Simulation summary

Bi1 Ge2 Sb3 Te8 (space group Cm, No. 8), nanosheet, layer count 1
functional: rev-vdW-DF2
remark: doubtful
electron affinity: 4.4 eV

Ge1 Mg1 N2 (space group P3m1, No. 156), (11-20) face, 9.6 Å slab
functional: HSE
electron affinity: 3.6 eV

CdI2-type PtSe2, nanosheet, 2-layer slab
functional: r2SCAN+rVV10
electron affinity: 4.7 eV

Bi1 Sb1 Se1 Te2 (space group R3m, No. 160), nanosheet, 2-layer slab
functional: HSE06@PBE
remark: doubtful
ionization potential: 4.8 eV

AgSbSe2 (space group P4/mmm)
functional: r²SCAN
computed band gap: 0.0 eV
measured: AgSbSe2 (Fm-3m): band gap 0.58 eV (298 K)

Au1 In1 O2 (space group R-3m, No. 166)
functional: r2SCAN+rVV10
density of states within about 0.4 eV of the Fermi level: 0.110 states/eV per atom

RuIr (space group R-3m), (11-20) surface, 4.0 Å film
functional: r²SCAN
density of states within about 0.2 eV of the Fermi level: 1.162 states/eV per atom

3R-AgInO2, (11-20) face, 9.9 Å slab
functional: GGA-PBEsol
ionization potential: 5.1 eV

In1 O3 V1 (space group Pnma, No. 62), (001) face, 10.4 Å slab
functional: GGA-PBEsol
surface energy: 0.9 J/m²

ordered K0.5Na0.5F (space group R-3m, No. 166), (11-20) face, 5.2 Å slab
functional: HSE06@PBE
computed band gap: 6.5 eV

ordered In0.5Ga0.5Se (space group P-6m2, No. 187), Pb incorporated on the In sublattice, Pb doping level: 12.5%
functional: r2SCAN+D3(BJ)
lattice constant a: 3.896 Å
lattice constant c: 16.63 Å
mean distance from the doped site to its 4 nearest neighbours: 2.827 Å
change in volume per atom: 1.213 %

Cd2ZnSeTe2 (space group Imm2), (010) surface, 10.9 Å film
functional: PBE0@PBE
ionization potential: 6.0 eV

ordered Sc0.75Al0.25N (space group R-3m, No. 166), (11-20) face, 7.8 Å slab
functional: PET-OMat-S+D3(BJ) (machine-learned potential)
surface energy: 3.2 J/m²

Al3 B5 N8 (space group Cm, No. 8), Ge incorporated on the Al sublattice (site 1 of 3), sublattice concentration 1/6
functional: GGA-PBE
computed widest gap near the Fermi level: 1.748 eV
computed gap between filled and empty levels: 0.036 eV

ordered Hf0.5Zr0.5S2 (space group C2/m, No. 12)
functional: PBE+D3(BJ)
volume: 22 Å³ per atom

InGaAs2 (space group P3m1), (11-20) surface, 10.4 Å film
functional: r²SCAN
mean distance to the nearest neighbour: 2.503 Å
distance between the film's outermost nuclei: 9.143 Å
shortest distance between two atoms: 2.388 Å

Ag, film, in (111) orientation,, t ≈ 10 Å, outermost Ag atoms replaced with Sn
functional: r²SCAN
work function: 3.9 eV

Mo3 S8 Sn1 (space group P-6m2, No. 187), neutral missing S atom (site 1 of 4), simulation box of 36 atoms
functional: r2SCAN+D3(BJ)
density of states within about 0.4 eV of the Fermi level: 0.124 states/eV per atom

Mo1 S6 W2 (space group Cm, No. 8), nanosheet, 2-layer slab
functional: DFT-LDA
remark: doubtful
ionization potential: 5.5 eV

B1 Co1 Fe1 (space group Fmmm, No. 69), (110) face, 7.1 Å slab
functional: GGA-PBEsol
surface energy: 3.0 J/m²

Ag1 Ba1 Bi1 (space group P63/mmc, No. 194)
functional: r²SCAN
energy of formation: -0.8 eV per atom

Fe1 Zr2 (space group I4/mcm, No. 140), (101) face, 8.3 Å slab
functional: DFT-LDA
density of states within about 0.2 eV of the Fermi level: 1.276 states/eV per atom

C16 Al2Cu, (101) face, 9.4 Å slab
functional: GGA-PBEsol
mean distance to the nearest neighbour: 2.493 Å
distance between the film's outermost nuclei: 8.123 Å
shortest distance between two atoms: 2.426 Å

alpha-ThSi2, La incorporated on the Th sublattice, La doping level: 25%
functional: DFT-LDA
density of states within about 0.4 eV of the Fermi level: 0.658 states/eV per atom

SnHfS3 (space group Pnma), (010) surface, 5.5 Å film
functional: MACE-MPA-0 (machine-learned potential)
surface energy: 0.5 J/m²

Fe4CoNi2 (space group R-3m), (0001) surface, 17.2 Å film
functional: GGA-PBE
net moment: 2.0 μB per atom

Li4 Sr1 (space group P63/mmc, No. 194), neutral interstitial H, Li-rich limit, 30-atom supercell
functional: GGA-PBE
defect formation energy: -0.6 eV

VCoNiSi3 (space group R3m), (11-20) surface, 5.7 Å film
functional: GGA-PBE
remark: doubtful
work function: 4.6 eV

M'-YTaO4 (space group P2/c), (010) surface, 10.8 Å film
functional: GGA-PBE
remark: doubtful: it includes the strain energy of another functional's geometry
surface energy: 0.6 J/m²

C1 N1 Ti2 (space group Pmm2, No. 25)
functional: DFT-LDA
remark: doubtful
density of states within about 0.4 eV of the Fermi level: 0.664 states/eV per atom

Zr3Al (space group Pm-3m)
functional: GGA-PBE
density of states within about 0.2 eV of the Fermi level: 0.753 states/eV per atom

As2 Ni2 Sr1 (space group I4/mmm, No. 139)
functional: GGA-PBE
lattice constant a: 4.155 Å
lattice constant c: 10.64 Å
measured: a = 4.148, c = 10.231 Å (ThCr2Si2-type collapsed tetragonal, single crystal, 300 K, single-crystal XRD)